rev-vdW-DF2 predicts that ordered Hf0.75Ti0.25N [P4/mmm, no. 123] has a mean atomic volume of 11.1 Å³/atom.
SCAN predicts that As2B4NP [P-4m2, no. 115] has a mean atomic volume of 11.1 Å³/atom.
HSE06 gives Ag3Ni2Ti3 [P-62m, no. 189] a mean atomic volume of 15.3 Å³/atom.
HSE06 predicts that AlOs6Si [P4/mmm, no. 123] has a mean atomic volume of 13.8 Å³/atom.
HSE06 gives CrNb2CN2 [Immm] (-3% biaxial strain in the (010) plane) a mean atomic volume of 9.7 Å³/atom.
PET-OMat-S (machine-learned potential) predicts that NaO2Sc [P6_3/mmc, no. 194] has a mean atomic volume of 12.1 Å³/atom. Measurements on NaO2Sc (R-3m) find a volume of 11.77 Å³/atom (diffraction).
PBEsol gives AlC2InTi4 [P-6m2, no. 187] a mean atomic volume of 14.1 Å³/atom.
MS1 predicts that In5LuRu [P4/mmm, no. 123] has a mean atomic volume of 22.2 Å³/atom.
r²SCAN+SOC predicts that Ga2In2N3Sb [R3m, no. 160] (at p = 8 GPa) has a mean atomic volume of 16.1 Å³/atom.
CAM-B3LYP predicts that CdPb4STe4 [R-3m, no. 166] (at p = 8 GPa) has a mean atomic volume of 28.5 Å³/atom.
LDA predicts that Bi2SnZn [I-42d, no. 122] has a mean atomic volume of 32.8 Å³/atom.
SevenNet-l3i5 (machine-learned potential) predicts that Hf3TiZn4 [Im-3m] has a mean atomic volume of 17.5 Å³/atom.
r2SCAN predicts that AlAs2Y [P3m1, no. 156] has a mean atomic volume of 28.2 Å³/atom.
PBEsol predicts that Cl6CsLiTe [P312, no. 149] has a mean atomic volume of 32.5 Å³/atom.
HSE06 gives ClF6Na [R-3, no. 148] a mean atomic volume of 13.3 Å³/atom.
PBEsol predicts that AgKO2 [C2/c, no. 15] ((001) in-plane biaxial strain of +0.5%) has a mean atomic volume of 19.7 Å³/atom.
vdW-DF3-opt2 predicts that GaNZr2 [R3m, no. 160] has a mean atomic volume of 16.0 Å³/atom.
MACE-MPA-0 (machine-learned potential) gives MgZn8 [I4/mmm, no. 139] a mean atomic volume of 15.6 Å³/atom.
OFR2 gives Al3Pt [P2_1/m, no. 11] a mean atomic volume of 15.4 Å³/atom.
mBEEF predicts that Ba3BeN2Se [P4/mmm, no. 123] has a mean atomic volume of 25.9 Å³/atom.
r²SCAN+SOC predicts that WC-type ZrS [P-6m2] has a mean atomic volume of 17.9 Å³/atom. As measured, ZrS (P4/nmm) has a volume of 19.88 Å³/atom (diffraction).
PBEsol gives CrFeTa2 [Fm-3m, no. 225] a mean atomic volume of 14.0 Å³/atom.
HISS predicts that CdSnPAs [I212121] (-1% biaxial strain in the (100) plane) has a mean atomic volume of 26.1 Å³/atom.
MS-B86bl gives B6Hf2Mg [P6/mmm, no. 191] a mean atomic volume of 9.8 Å³/atom.
r²SCAN+D3(BJ) gives CdHgMgTe4Zn [Pm, no. 6] a mean atomic volume of 32.6 Å³/atom.
GFN1-xTB (tight binding) gives 1T-S2Ti (uniaxially strained by +1% along [11-20]) (remark: doubtful: it relaxed to a cell whose proportions differ from the given one's by over 8%) a mean atomic volume of 17.4 Å³/atom. When unstrained S2Ti (P-3m1) is measured, the volume is 18.96 Å³/atom (diffraction).
r2SCAN predicts that ScV2N [Cmmm] has a mean atomic volume of 13.1 Å³/atom.
OFR2 predicts that O2ScTa [R3m, no. 160] has a mean atomic volume of 11.2 Å³/atom.
HISS predicts that As2Ga4NP [Amm2, no. 38] has a mean atomic volume of 18.6 Å³/atom.
MS-PBEl gives Sc2O2Se [P-3m1] (-2% uniaxial strain along [0001]) a mean atomic volume of 14.6 Å³/atom.
HSE06 predicts that Hg3Pt2Sr [P6/mmm, no. 191] has a mean atomic volume of 22.7 Å³/atom.
r2SCAN gives Be4CsP3 [P4/mmm, no. 123] (at p = 16 GPa) a mean atomic volume of 14.1 Å³/atom.